cubic perovskite SrSiO3: calculated and measured properties

Bulk modulus: calculated: DFT-r2SCAN 229 GPa; AFQMC 226.4 GPa; r2SCAN+rVV10 234 GPa; AFQMC on the volume (with the RPA's size correction) 219.7 GPa | measured: 211 GPa (diamond-anvil cell P-V data)